We ran GGA-PBEsol on monoclinic Ta₂ZrC₃ [#12] (ε_biax = +2.25% in the (001) plane) and found that its longest distance from Ta to its first shell of neighbours is 2.288 Å and its strain normal to the (001) plane is -1.528 %. We ran GGA-PBE on hexagonal indium(III) nitride (InN) [#194] and found that its density is 7.956 g/cm³, its mean distance to the nearest neighbour is 2.380 Å, its lattice constant a is 3.299 Å, its lattice constant c is 5.707 Å and its shortest distance from In to another atom is 2.380 Å. Experiment gives InN (wurtzite, P63mc) a density of 6810 kg/m³ (300 K). When Mg2Hg4S5Se [P3m1] is calculated with GGA-PBE, the mean electron effective mass is 0.06 electron masses. We ran MACE-MPA-0 (machine-learned potential) on tetragonal AlCoAg [#107] (ε_biax = +4.5% in the (001) plane) and found that its volume is 14.4 Å³ per atom. When cubic SnAgKF₆ [#216] is calculated with GGA-PBEsol (remark: doubtful), the hole mass (harmonic mean over directions) is 2.343 m_e. We ran GGA-PBEsol on La3Al3N2O6 [Cm] (+3% uniaxial strain along [010]) (remark: doubtful) and found that its hole mass (harmonic mean over directions) is 3.621 m_e. We ran PET-OMAD-S (machine-learned potential) on trigonal In₃P₂As [#164] and found that its volume is 21.1 Å³ per atom. We ran DFT-LDA on tetragonal ordered InP₀.₅As₀.₅ [#115] and found that its bulk modulus is 65 GPa. When MgCdZnTe3 [P3m1] is calculated with MACE-MPA-0+D3(BJ) (machine-learned potential), the volume is 32.2 Å³ per atom. We ran GGA-PBEsol on trigonal AlGaNAs [#156] (in the GaAlNP lattice) (remark: doubtful) and found that its density of states within about 0.2 eV of the Fermi level is 0.125 states/eV per atom. When trigonal Fe₂Li₂B₂O₇ [#163] is calculated with PBE+U, the net magnetic moment is 0.00 μB per atom. When w-BN [P63mc] (+1.5% biaxial strain in the (0001) plane) is calculated with non-SCC DFTB (tight binding), the lowest optical phonon at the zone centre (negative if imaginary) is 458.0 cm⁻¹. When a two-dimensional structure of ordered W₀.₇₅Mo₀.₂₅S₁.₇₅Te₀.₂₅ (under an in-plane biaxial strain of +1.2%) is calculated with GFN1-xTB (tight binding), the mean electron effective mass is 0.50 electron masses. We ran GGA-PBEsol on hexagonal close-packed yttrium and found that its lowest optical phonon at the zone centre (negative if imaginary) is 87.95 cm⁻¹. When GaAl4BN6 [Cm] is calculated with PET-OMat-S (machine-learned potential), the lowest optical phonon at the zone centre (negative if imaginary) is -238.6 cm⁻¹. We ran GGA-PBEsol on wurtzite gallium(III) nitride [#186] (ε_biax = +1.5% in the (112̄0) plane) and found that its lowest optical phonon at the zone centre (negative if imaginary) is 135.5 cm⁻¹. We ran GGA-PBEsol on rhombohedral ordered Mg₀.₂₅Zn₀.₇₅O [#160] and found that its calculated smallest direct gap is 0.994 eV. Experiment gives Mg0.25Zn0.75O (alloy, wurtzite, P63mc) a band gap of 3.8 eV (film, 300 K, optical absorption). We ran PBEsol+U on tetragonal Ti₂CO₂ [#119] (+2% uniaxial strain parallel to [100]) and found that its calculated band gap is 0.93 eV. We ran LDA+SOC on monoclinic ordered Sn₀.₇₅Ge₀.₂₅Se [#6] (ε_biax = -1% in the (001) plane) and found that its calculated smallest direct gap is 0.777 eV. When orthorhombic trilithium arsenate (Li₃AsO₄) [#31] (ε_biax = +1.5% in the (001) plane) is calculated with GGA-PBE, the mean electron effective mass is 0.60 electron masses. When tetragonal ScInSe₂ [#140] (in the InGaSe₂ lattice) is calculated with DFT-LDA, the mean distance to the nearest neighbour is 2.673 Å and the mean distance from the Sc site to its 4 nearest neighbours is 2.528 Å. We ran PET-OMat-S (machine-learned potential) on Hg3Sb [Pm-3m] (remark: without LO-TO splitting) and found that its highest zone-center phonon frequency is 75 cm⁻¹. When monoclinic ordered Hf₀.₅Ti₀.₅MoO₄ [#10] (ε = +1.5% along [001], all other strain components zero) is calculated with r²SCAN, the net magnetic moment is 0.33 μB per atom. When clinopyroxene MgGeO3 [C2/c] (at 6 GPa) is calculated with GGA-PBE, the mean electron effective mass is 0.36 electron masses. We ran GGA-PBEsol on fluorite-type stannic oxide (in the ZrO₂ lattice) and found that its shear modulus (Hill average) is 66.49 GPa, its Young's modulus (Hill average) is 181.3 GPa, its elastic constant C11 is 526.2 GPa, its elastic constant C12 is 68.56 GPa and its elastic constant C44 is 19.02 GPa. In experiments on unstrained SnO2 (P42/mnm), the Young's modulus is 262 GPa (single crystal, Voigt-Reuss-Hill average of ultrasonic elastic constants). In experiments on unstrained SnO2 (rutile, P42/mnm), the shear modulus is 101.8 GPa. We ran GGA-PBE on tetragonal Tl₂Te₅ [#87] (remark: doubtful) and found that its Poisson's ratio (Hill average) is 0.253. When Cd2Zn3S3Se2 [R3m] is calculated with DFT-LDA, the volume is 22.0 Å³ per atom. We ran r²SCAN on monoclinic LaHO₂ [#11] (ε_biax = -3% in the (001) plane) and found that its longest distance from H to its first shell of neighbours is 0.966 Å and its strain normal to the (001) plane is 2.500 %. When monoclinic Si₂CGe [#8] (+1.2% uniaxial strain parallel to [100]) is calculated with GGA-PBEsol, the longest distance from Ge to its first shell of neighbours is 2.448 Å and the mean transverse strain is -0.431 %. When trigonal AlCuCaSb₂ [#156] (ε_biax = +1.5% in the (0001) plane) is calculated with r²SCAN, the density of states within about 0.2 eV of the Fermi level is 0.060 states/eV per atom. We ran PET-OMat-S (machine-learned potential) on monoclinic NiTiGeSi [#6] and found that its volume is 14.4 Å³ per atom. We ran PET-OMAD-S (machine-learned potential) on PbHgSTe [P4/mmm] and found that its shear modulus (Hill average) is 19.29 GPa, its Young's modulus (Hill average) is 51.34 GPa, its Poisson's ratio (Hill average) is 0.331, its longitudinal speed of sound in a polycrystal is 2.953 km/s, its transverse speed of sound in a polycrystal is 1.485 km/s and its elastic Debye temperature is 165.4 K.